Calculated properties

crystal & theory & volume per atom [Å³ per atom] & experiment \\
\hline
zinc-blende CuI & r2SCAN+rVV10 & 26.8 & volume 29.08 Å³/atom (diffraction) \\